Computed values

formula; space group; case; theory; remark; result; lab value
La2Ni2GaAs; Imm2; -; GGA-PBEsol; -; "a 4.088 Å; unit-cell parameter b 4.122 Å; lattice constant c 14.50 Å; volumetric mass density 7.339 g/cm^3; mean NN distance 2.628 Å"; -
TaMoCo4; F-43m; -; PET-OMat-S (machine-learned potential); -; formation energy per atom -0.09 eV atom⁻¹; -
rhombohedral indium monoselenide; -; -; PBEsol+D3(BJ); -; "elastic tensor component C33 50.15 GPa; elastic tensor component C44 14.12 GPa; VRH Poisson's ratio 0.285"; C33 36 GPa
TaW3C2; P63/mmc; -1.5% biaxial strain in the (10-10) plane; GGA-PBEsol; -; "a 3.029 Å; lattice constant c 19.28 Å; volumetric mass density 16.67 g/cm^3; mean NN distance 2.224 Å; shortest bond length from C to its first coordination sphere 2.079 Å; longest C–neighbour distance in the first coordination sphere 2.180 Å"; -
Li2NiCl4; Cmmm; -; GGA-PBEsol; -; net magnetization 0.29 μB/atom; -
ordered ReS0.5Se1.5; -; isolated sheet; GGA-PBEsol; -; "mean NN distance 2.440 Å; thickness between the outermost atoms 3.554 Å; a 3.085 Å; unit-cell parameter b 5.816 Å; average Re-site bond length (6 nearest neighbors) 2.498 Å"; -
Cu4GaTaO8; I-4m2; -; HSEsol; -; net magnetization 0.29 μB/atom; -
TaVN2; P4/mmm; -; GGA-PBE; not the ground state; "N(E) within ~0.2 eV of E_F 0.664 states/eV per atom; average electron speed at the Fermi level 4.745 10⁵ m/s; spin polarisation near the Fermi level 29.86 %; maximum atom-resolved spin moment 1.062 Bohr magnetons"; -
Al3GaS6; R3; +2.25% uniaxial strain along [0001]; GGA-PBE; -; static dielectric constant 19.6; -
ordered TiS0.5Se1.5; -; isolated sheet, +1.5% uniaxial strain in its plane, at right angles to a shortest lattice vector; LDA (VWN); doubtful; N(E) within ~0.2 eV of E_F 0.239 states/eV per atom; -
Ca3PBi; P-6m2; -; GGA-PBE; -; volume per atom 36.8 Å³ per atom; -
BaSnP2O8; C2/m; -4.5% uniaxial strain along [010], other dimensions held; vdW-DF-C09; -; m_e* 0.69 m_e; -
ZrCoP; F-43m; -; HSE03; -; calculated minimum direct energy gap 2.633 eV; -
SnMoTe4; P3m1; -; r²SCAN+rVV10; -; "volumetric mass density 6.841 g/cm^3; mean NN distance 2.842 Å; a 3.856 Å; lattice constant c 13.66 Å; average Te-site bond length (3 nearest neighbors) 2.842 Å"; -
KRbSn2O3; R-3m; -; r²SCAN; -; formation energy per atom -1.58 eV atom⁻¹; -
In2GaN3; Imm2; -; HSEsol; -; calculated energy band gap 1.02 eV; -